DFT results

RbY(TeO3)2 in Pnma was studied in DFT (r2SCAN), where its V/N equals 18.2 Å3/atom. Measurements on it find a volume of 17.90 Å³/atom (298 K, diffraction). HfRhGe in Pnma was studied in DFT (r2SCAN), where its E_f equals -0.94 eV per atom. K₂GeP₂ in Ibam was studied in r²SCAN+rVV10, where its V/N equals 27.9 Å3/atom. LiInI in C2/m was studied in r²SCAN+rVV10, where its crystal density equals 4.82 g/cm3, its energy above the lowest-energy combination of other phases equals 92 meV atom⁻¹, its cohesive energy (E_coh) equals 2.73 eV per atom and its total density of states (TDOS) at EF equals 0.18 per eV per atom.